Simulation summary

QSGW gives rhombohedral AlInO3 (space group R3c) a calculated smallest valence-to-conduction band gap at the same k-point of 5.462 eV.

DFT-r2SCAN predicts that hexagonal Zn3Ga2RuLu3 (space group P-62m) (on the lattice of Sc3RuGa2Zn3) has a K0 of 122 GPa.

DFT-r2SCAN gives monoclinic Mg3Sc2Ge (space group Pm) a density ρ of 3.105 g cm⁻³, an avg. NN distance rNN of 2.973 Å, a unit-cell edge length a of 4.310 Å, a unit-cell edge length b of 4.485 Å, a unit-cell parameter c of 6.860 Å and a β (conventional cell) of 108.2 deg.

DFT-r2SCAN predicts that Fe6BSi2 (space group P-62m) has a density of states within about 0.2 eV of the Fermi energy of 0.378 states/eV per atom, a spin polarization near the Fermi level of -50.90 % and a maximum site-projected spin moment of 2.495 Bohr magnetons.

DFT-HSE06 gives orthorhombic TaLu2LaO7 (space group Cmcm) (+1.5% biaxial strain in the (001) plane, other dimensions held) a calculated smallest valence-to-conduction band gap at the same k-point of 5.332 eV and a median photon energy hν for optical transitions of 10.34 eV.

DFT-PBEsol gives tetragonal NbLi3O4 (space group I4/mmm) an E_f of -2.44 eV per atom.

MS0 gives tetragonal SnY2ZnN4 (space group I-42m) a cell volume per atom of 15.9 Å³/atom.

HISS predicts that orthorhombic GaHg2PtGd4 (space group Pmmm) (-1.5% uniaxial strain along [010]) has a cell volume per atom of 24.5 Å³/atom.

r2SCANh predicts that trigonal Al4Ga2P3As3 (space group P3m1) has a calculated Eg of 2.04 eV.

DFT-r2SCAN gives orthorhombic InNiCoSb (space group Pmma) (-3% biaxial strain in the (100) plane) a density of states within about 0.2 eV of the Fermi energy of 0.568 states/eV per atom, a spin polarization near the Fermi level of -30.08 % and a maximum site-projected spin moment of 0.728 Bohr magnetons.

DFT (LDA) predicts that Cr3AgO8 (space group C2/m) (remark: doubtful: it includes the strain energy of another functional's geometry) has an E_f of -1.81 eV per atom.

PET-OMAD-S (machine-learned potential) gives orthorhombic GaZr3N (space group Cmcm) (remark: without LO-TO splitting) a highest-frequency Γ mode without LO–TO splitting of 515 1/cm.

DFT-r2SCAN predicts that triclinic Co3MoSiGe3 (space group P1) has a cell volume per atom of 12.8 Å³/atom.

DFT (LDA) predicts that monoclinic BeLi2SiTe4 (space group C2) has a calculated Eg of 1.33 eV.

DFT-PBEsol gives hexagonal Co6UGe6 (space group P6/mmm) a cell volume per atom of 13.1 Å³/atom.

DFT-PBEsol predicts that tetragonal Ru5Co4 (space group I4/mmm) (+2% uniaxial strain along [110]) has a cell volume per atom of 12.1 Å³/atom.

r2SCAN+rVV10 gives monoclinic Sb2STe2 (space group P2/m) (+2% uniaxial strain along [010]) a cell volume per atom of 30.4 Å³/atom.

MACE-MPA-0 (machine-learned potential) predicts that anatase-type SnO2 has a cell volume per atom of 14.1 Å³/atom. In the lab, SnO2 (P42/mnm) shows a volume of 11.91 Å³/atom (diffraction).

DFT-r2SCAN gives rhombohedral V2NbTaC3 (space group R3m) an E_f of -0.59 eV per atom.

DFT-HSE06 predicts that tetragonal Li8AuCu (space group I4_1/a) (-0.5% biaxial strain in the (001) plane) has a density of states within about 0.4 eV of the Fermi energy of 0.320 states/eV per atom.

HSEsol gives triclinic CdZn5B2P2O14 (space group P1) a calculated Eg of 4.84 eV.

EAM (force field) gives Co5Mo3 (space group P4/mmm) (remark: not the ground state; doubtful: it relaxed to a cell whose proportions differ from the given one's by over 8%) a wavenumber of the lowest-lying optical phonon at the Brillouin zone centre (negative if imaginary) of 87.15 1/cm.

PET-MAD-S 1.6 (machine-learned potential) gives tetragonal Cd5Zn3Sr2 (space group P-4m2) a wavenumber of the lowest-lying optical phonon at the Brillouin zone centre (negative if imaginary) of 43.20 1/cm.

DD-r2SCANH gives monoclinic C10H2F2O2S2 (space group C2/c) a calculated Eg of 2.90 eV.